First-principles data

Rb2GdThO3N (Pm) by HSE06 hybrid DFT → theoretical smallest direct gap 3.07 eV, theoretical SOC-corrected band gap 2.84 eV
tetragonal Ba$_4$Bi$_2$Te (I$\bar{4}$2d, tetragonal) by HSE06 hybrid DFT → theoretical smallest direct gap 1.45 eV, theoretical SOC-corrected band gap 0.95 eV
orthorhombic TlIn$_2$O$_3$(OH)$_3$ (Pnma, orthorhombic) by HSE06+D3 → theoretical smallest direct gap 2.88 eV, theoretical SOC-corrected band gap 2.88 eV, density 6.97 g/cc, ΔE vs. competing phases 9 meV atom⁻¹
monoclinic IrSiS (P2$_1$/c, monoclinic) by HSE06 hybrid DFT → theoretical smallest direct gap 1.55 eV, theoretical SOC-corrected band gap 0.46 eV
monoclinic Al$_2$TiO$_5$ (Cc, monoclinic) by HSE06 hybrid DFT → theoretical smallest direct gap 5.05 eV
BSe (C2/m) by HSE06+D3 → theoretical smallest direct gap 2.98 eV, theoretical SOC-corrected band gap 2.87 eV, density 4.73 g/cc, ΔE vs. competing phases -85 meV atom⁻¹
LiSr4BiTe3 (P63/mmc) by HSE06 hybrid DFT → theoretical smallest direct gap 2.37 eV, theoretical SOC-corrected band gap 0.96 eV
YSnO2F (P4/nmm) by r2SCAN meta-GGA → theoretical smallest direct gap 2.98 eV
monoclinic Rh$_2$Te$_2$O$_6$(TeO$_3$) (Cc, monoclinic) by HSE06 hybrid DFT → theoretical smallest direct gap 2.45 eV
monoclinic Mg$_{10}$Ni$_5$Sc$_4$O$_{21}$ (C2/m, monoclinic) by HSE06 hybrid DFT → theoretical smallest direct gap 5.10 eV, ΔE vs. competing phases 49 meV atom⁻¹
GaClF2 (P-1) by HSE06+D3 → theoretical smallest direct gap 4.74 eV, theoretical SOC-corrected band gap 4.57 eV, density 3.33 g/cc, ΔE vs. competing phases 23 meV atom⁻¹
rhombohedral Mg$_5$Zn$_2$O$_7$ (R$\bar{3}$m, rhombohedral) by HSE06 hybrid DFT → theoretical smallest direct gap 4.37 eV, density 4.59 g/cc, ΔE vs. competing phases 38 meV atom⁻¹
cubic Al$_4$Si$_{12}$C$_{15}$ (I$\bar{4}$3m, cubic) by HSE06 hybrid DFT → theoretical smallest direct gap 0.83 eV, density 3.00 g/cc, ΔE vs. competing phases 124 meV atom⁻¹
BiW2Se3SBr2Cl (C2) by HSE06 hybrid DFT → theoretical smallest direct gap 1.82 eV
rhombohedral KSc(CO$_3$)$_2$ (R$\bar{3}$c, rhombohedral) by HSE06 hybrid DFT → theoretical smallest direct gap 5.81 eV
orthorhombic Ca$_8$As$_2$S$_5$ (Cmc2$_1$, orthorhombic) by r²SCANh → theoretical smallest direct gap 1.59 eV, theoretical SOC-corrected band gap 1.57 eV, density 2.79 g/cc, ΔE vs. competing phases 37 meV atom⁻¹
rhombohedral Co$_2$Si$_3$Te$_3$ (R$\bar{3}$, rhombohedral) by HSE06 hybrid DFT → theoretical smallest direct gap 1.39 eV
K3Gd3O5NH (C2/m) by HSE06 hybrid DFT → theoretical smallest direct gap 4.13 eV, theoretical SOC-corrected band gap 4.09 eV, density 5.50 g/cc, ΔE vs. competing phases 33 meV atom⁻¹
rhombohedral La$_3$IrO$_6$ (R$\bar{3}$, rhombohedral) by HSE06 hybrid DFT → theoretical smallest direct gap 3.43 eV, theoretical SOC-corrected band gap 3.13 eV, density 7.61 g/cc, ΔE vs. competing phases 61 meV atom⁻¹
monoclinic LiCaMg$_4$Cr$_4$Si$_5$O$_{20}$(AsO$_4$) (C2, monoclinic) by r²SCAN+U → theoretical smallest direct gap 3.59 eV, theoretical SOC-corrected band gap 3.53 eV
tetragonal YAsO$_4$ (P4/nbm, tetragonal) by HSE06 hybrid DFT → theoretical smallest direct gap 5.54 eV
orthorhombic MgZnSe$_2$ (Pmn2$_1$, orthorhombic) by HSE06 hybrid DFT → theoretical smallest direct gap 2.98 eV, theoretical SOC-corrected band gap 2.86 eV
rhombohedral KYO$_2$ (R$\bar{3}$m, rhombohedral) by HSE06 hybrid DFT → theoretical smallest direct gap 5.87 eV
tetragonal Sr$_4$SmAsS$_4$ (I4/m, tetragonal) by HSE06 hybrid DFT (remark: 4f levels left out) → theoretical smallest direct gap 1.75 eV, theoretical SOC-corrected band gap 1.70 eV
monoclinic Sn$_2$WO$_5$ (C2/m, monoclinic) by DFT (PBEsol) → theoretical smallest direct gap 2.60 eV
tetragonal LiScO$_2$ (I4$_1$/amd, tetragonal) by HSE06 hybrid DFT → theoretical smallest direct gap 5.86 eV, density 3.43 g/cc
orthorhombic RbTi$_2$N$_3$ (Cmc2$_1$, orthorhombic) by r²SCANh → theoretical smallest direct gap 2.44 eV, density 4.17 g/cc, ΔE vs. competing phases -12 meV atom⁻¹
trigonal Mg$_3$CH$_3$Br$_5$ (P31m, trigonal) by HSE06 hybrid DFT → theoretical smallest direct gap 5.63 eV, theoretical SOC-corrected band gap 5.54 eV
monoclinic Ac$_2$Zr$_2$O$_7$ (P2$_1$, monoclinic) by HSE06 hybrid DFT → theoretical smallest direct gap 5.65 eV, density 7.48 g/cc, ΔE vs. competing phases 12 meV atom⁻¹
rhombohedral TeO$_3$ (R$\bar{3}$m, rhombohedral) by HSE06 hybrid DFT → theoretical smallest direct gap 2.46 eV, theoretical SOC-corrected band gap 2.35 eV; vs observed: TeO3 (VF3-type rhombohedral (phase I, beta-TeO3), R-3c): band gap 3.25 eV (powder)
cubic SrZn$_4$S$_5$ (P2$_1$3, cubic) by HSE06 hybrid DFT → theoretical smallest direct gap 3.35 eV
rhombohedral La$_2$O$_3$ (R$\bar{3}$m, rhombohedral) by HSE06 hybrid DFT → theoretical smallest direct gap 5.21 eV; vs observed: La2O3 (C-form, Ia-3): optical gap 5.6 eV (film, onset of strong absorption, UV absorption edge)